{"compound": "AlBFe3", "space_group": "No. 221", "method": "DFT (LDA)", "N(E) within ~0.2 eV of E_F [states/eV per atom]": 0.734, "spin polarization P close to the Fermi level [%]": -72.77, "largest atomic spin magnetic moment [μ_B]": 1.510}
{"compound": "Ga2NP", "space_group": "No. 156", "system": "(0001) plane strained biaxially by -1%", "method": "DFT-r2SCAN", "N(E) within ~0.2 eV of E_F [states/eV per atom]": 0.070}
{"compound": "Al2Cu4Ni", "space_group": "No. 160", "system": "(0001) plane strained biaxially by +1.5%", "method": "DFT-PBE", "length of lattice vector a [Å]": 2.723, "c-axis length [Å]": 42.50, "ρ [g cm⁻³]": 6.696, "mean nearest-neighbour distance [Å]": 2.541, "shortest Ni–neighbor distance in the first coordination shell [Å]": 2.457, "longest Ni–X distance (X = first-shell neighbor) [Å]": 2.723}
{"compound": "AgNbO7Se2", "space_group": "No. 63", "method": "PBE+D3(BJ)", "enthalpy of formation [eV atom⁻¹]": -1.32}
{"compound": "O5Ti3", "space_group": "No. 12", "system": "(100) plane strained biaxially by -0.5%", "method": "PET-OMat-S (machine-learned potential)", "atomic volume [Å³/atom]": 11.0, "experimental value": "unstrained O5Ti3 (C2/m): volume = 10.93 Å³/atom (diffraction)"}
{"compound": "Ca2GeO4", "space_group": "No. 164", "method": "MACE-MPA-0 (machine-learned potential)", "total-energy difference E − E_P21/c [meV atom⁻¹]": 150.0}
{"compound": "Mo3S5Te", "system": "2D slab", "method": "DFT-PBEsol", "effective mass of electrons [m_0]": 0.71}
{"compound": "AlAsBN", "space_group": "No. 156", "method": "DFT (LDA)", "remark": "doubtful", "N(E) within ~0.2 eV of E_F [states/eV per atom]": 0.174}